Calculated properties

formula & space group & theory & result & experiment \\
\hline
Ge (germanium) & - & HSEsol & shear modulus (isotropic average) 57.9 GPa; aggregate Young's modulus 139 GPa; aggregate Poisson's ratio 0.203; second-order elastic constant C$_{11}$ 135 GPa; second-order elastic constant C$_{12}$ 49.7 GPa; second-order elastic constant C$_{13}$ 49.7 GPa & shear modulus = 54.6 GPa, Young's modulus = 130.3 GPa (298 K, quasi-isotropic), Poisson's ratio = 0.207 (isotropic average of measured elastic constants), C11 = 124 GPa (diamond, 298 K, ultrasound), C12 = 47.7 GPa (300 K) \\
GaSb (gallium antimonide) & - & HSEsol & shear modulus (isotropic average) 37.1 GPa; aggregate Young's modulus 91.8 GPa; aggregate Poisson's ratio 0.236; second-order elastic constant C$_{11}$ 92.7 GPa; second-order elastic constant C$_{12}$ 40.7 GPa; second-order elastic constant C$_{13}$ 40.7 GPa & shear modulus = 35.4 GPa (zincblende, isotropic polycrystal average), Young's modulus = 76 GPa (sphalerite), Poisson's ratio = 0.31 (zincblende), C11 = 88.49 GPa, C12 = 40.33 GPa (single crystal, 293 K, ultrasonic) \\
YCu$_{2}$ & Imma & r2SCAN+D3 & shear modulus (isotropic average) 19.8 GPa; aggregate Young's modulus 55.4 GPa; aggregate Poisson's ratio 0.401; second-order elastic constant C$_{11}$ 143 GPa; second-order elastic constant C$_{12}$ 68.9 GPa; second-order elastic constant C$_{13}$ 100 GPa & - \\
calcite-type manganese carbonate & - & r2SCAN+D4 & shear modulus (isotropic average) 47.8 GPa; aggregate Young's modulus 126 GPa; aggregate Poisson's ratio 0.314; second-order elastic constant C$_{11}$ 220 GPa; second-order elastic constant C$_{12}$ 93.7 GPa; second-order elastic constant C$_{13}$ 75.8 GPa & C11 = 224 GPa (Brillouin scattering), C12 = 93 GPa (Brillouin scattering), C13 = 76 GPa (Brillouin scattering) \\
rock-salt LaS & Fm-3m & HSEsol & shear modulus (isotropic average) 43.8 GPa; aggregate Young's modulus 114 GPa; aggregate Poisson's ratio 0.298; second-order elastic constant C$_{11}$ 225 GPa; second-order elastic constant C$_{12}$ 27.9 GPa; second-order elastic constant C$_{13}$ 27.9 GPa & - \\
eitelite Na$_{2}$Mg(CO$_{3}$)$_{2}$ & - & DFT (PBE) & shear modulus (isotropic average) 33.7 GPa; aggregate Young's modulus 85.5 GPa; aggregate Poisson's ratio 0.269; second-order elastic constant C$_{11}$ 161 GPa; second-order elastic constant C$_{12}$ 42.8 GPa; second-order elastic constant C$_{13}$ 22.5 GPa & - \\
EuTiO3 & Pm-3m & PBE0 & shear modulus (isotropic average) 122 GPa; aggregate Young's modulus 303 GPa; aggregate Poisson's ratio 0.243; second-order elastic constant C$_{11}$ 361 GPa; second-order elastic constant C$_{12}$ 115 GPa; second-order elastic constant C$_{13}$ 115 GPa & Young's modulus = 280 GPa (from the resonant ultrasound elastic moduli of Li et al.), C11 = 307.2 GPa (cubic perovskite, single crystal, 288 K, resonant ultrasound spectroscopy), C12 = 107.1 GPa (at 288 K, by resonant ultrasound spectroscopy, on a single crystal) \\
orthorhombic perovskite sodium manganese trifluoride & - & r2SCAN meta-GGA & shear modulus (isotropic average) 28.8 GPa; aggregate Young's modulus 75.7 GPa; aggregate Poisson's ratio 0.314; second-order elastic constant C$_{12}$ 44.6 GPa; second-order elastic constant C$_{13}$ 54.4 GPa; second-order elastic constant C$_{33}$ 97.5 GPa & - \\